As measured, NaVO3 (Cc) has a volume of 13.74 Å³/atom (diffraction). When alpha-NaVO3 is calculated with revTPSS, the mean atomic volume is 14.5 Å3/atom.